{"compound": "Sr2FeH6 (111) surface", "space_group": "Fm-3m, #225", "system": "8.6 Å slab", "method": "HSE06", "remark": "doubtful", "electron affinity (EA) [eV]": 1.0}
{"compound": "MgZnO2 (100) surface", "space_group": "Pmn2_1, #31", "system": "6.6 Å slab", "method": "PBE+D3(BJ)", "electron affinity (EA) [eV]": 3.3}
{"compound": "CaBe2As2 (11-20) surface", "space_group": "P-3m1, #164", "system": "7.6 Å slab", "method": "HSE06", "electron affinity (EA) [eV]": 2.5}
{"compound": "Al5InSb6 (10-10) surface", "space_group": "P31m, #157", "system": "19.6 Å slab", "method": "r²SCAN", "electron affinity (EA) [eV]": 3.9}
{"compound": "magnesium metagermanate (100) surface", "space_group": "C2/m, #12", "system": "11.6 Å slab", "method": "PBE", "electron affinity (EA) [eV]": 5.1}
{"compound": "Al5PAs4", "space_group": "R3m", "system": "(11-20) surface, 6.0 Å film", "method": "PBE", "electron affinity (EA) [eV]": 5.0}
{"compound": "CuPt-type GaInAs2 (11-20) surface", "system": "6.2 Å slab", "method": "PBEsol", "electron affinity (EA) [eV]": 4.7}
{"compound": "tin(IV) selenide", "system": "zirconium substitutional on tin (Zr_{Sn}) in a sheet, substituted fraction x = 1/12", "method": "rev-vdW-DF2", "electron affinity (EA) [eV]": 5.9}
{"compound": "stannous oxide", "space_group": "Pmn2_1, #31", "system": "2D form, number of layers: 2", "method": "LDA", "electron affinity (EA) [eV]": 3.4, "lab value": "SnO (P4/nmm): electron affinity = 3.8 eV (printed film about 4 nm thick, UPS)"}
{"compound": "orthorhombic germanium monoselenide", "system": "2D form, number of layers: 2", "method": "LDA", "electron affinity (EA) [eV]": 3.8, "lab value": "GeSe (Pnma): electron affinity = 4.27 eV (ionisation energy less the band gap)"}
{"compound": "Al2AsSb (11-20) surface", "space_group": "P3m1, #156", "system": "8.4 Å slab", "method": "r²SCAN", "electron affinity (EA) [eV]": 3.7}
{"compound": "InGa2Al2As5 (010) surface", "space_group": "Cm, #8", "system": "6.2 Å slab", "method": "r²SCAN", "electron affinity (EA) [eV]": 4.7}
{"compound": "MoAsF", "space_group": "R3m", "system": "sheet, 1 layer", "method": "PBE", "remark": "doubtful", "electron affinity (EA) [eV]": 4.6}
{"compound": "MgCd2S2Se (11-20) surface", "space_group": "P3m1, #156", "system": "4.2 Å slab", "method": "PBE", "electron affinity (EA) [eV]": 3.8}
{"compound": "Mo2S3Se", "system": "sheet", "method": "WC", "remark": "doubtful", "electron affinity (EA) [eV]": 4.2}
{"compound": "SrCa3O4", "space_group": "C2/m", "system": "(010) surface, 6.9 Å film", "method": "HSE06@PBE", "electron affinity (EA) [eV]": 1.2}
{"compound": "HfSSe", "space_group": "P3m1, #156", "system": "2D form, number of layers: 2", "method": "r²SCAN", "remark": "doubtful", "electron affinity (EA) [eV]": 5.0}
{"compound": "GeSiN2O (010) surface", "space_group": "Cm, #8", "system": "7.5 Å slab", "method": "RPBE", "electron affinity (EA) [eV]": 4.7}
{"compound": "Ga2TeSe", "space_group": "P3m1", "system": "sheet, 2 layers", "method": "PBE+D3(BJ)", "electron affinity (EA) [eV]": 3.9}
{"compound": "Mo2TeSSe2", "system": "2D form", "method": "r²SCAN", "electron affinity (EA) [eV]": 4.0}
{"compound": "RbSrCO3F (11-20) surface", "space_group": "P-6m2, #187", "system": "10.5 Å slab", "method": "r²SCAN", "electron affinity (EA) [eV]": 1.2}
{"compound": "MgCd2Zn3O6", "system": "(10-10) slab, ~10 Å thick ({11-20} of the parent hexagonal lattice), outermost Cd replaced by Hg", "method": "HSE06@PBE", "electron affinity (EA) [eV]": 4.7}
{"compound": "chalcopyrite BeSiAs2 (110) surface", "system": "11.3 Å slab", "method": "PBEsol", "electron affinity (EA) [eV]": 4.8}
{"compound": "boron nitride", "system": "(110) slab, ≈8-Å-thick layer", "method": "PBEsol", "electron affinity (EA) [eV]": 4.3}
{"compound": "PbFCl-type calcium hydride bromide", "system": "2D form, number of layers: 3", "method": "r2SCAN+D4", "electron affinity (EA) [eV]": 2.5}
{"compound": "SnO2", "space_group": "P3121", "system": "(0001) surface, 8.5 Å film", "method": "PBE", "electron affinity (EA) [eV]": 5.7, "lab value": "SnO2 (P42/mnm): electron affinity = 4.8 eV"}
{"compound": "GaAl2As3 (010) surface", "space_group": "Imm2, #44", "system": "18.3 Å slab", "method": "LDA", "electron affinity (EA) [eV]": 4.4}
{"compound": "bismuth telluride iodide", "space_group": "P3m1, #156", "system": "2D form, number of layers: 3", "method": "revPBE+D3(BJ)", "remark": "doubtful", "electron affinity (EA) [eV]": 3.6}
{"compound": "In2Al2PAs3 (010) surface", "space_group": "Cm, #8", "system": "8.2 Å slab", "method": "LDA", "electron affinity (EA) [eV]": 4.3}
{"compound": "Cd2SeTe", "space_group": "Pmn21", "system": "(100) surface, 8.9 Å film", "method": "PBEsol+D3(BJ)", "electron affinity (EA) [eV]": 3.9}
{"compound": "NaBiTe2", "space_group": "R-3m", "system": "(11-20) surface, 4.5 Å film", "method": "PBE", "electron affinity (EA) [eV]": 3.3}
{"compound": "SiGe", "space_group": "Pmma", "system": "(001) surface, 5.5 Å film, hydrogen-capped", "method": "LDA", "electron affinity (EA) [eV]": 3.6}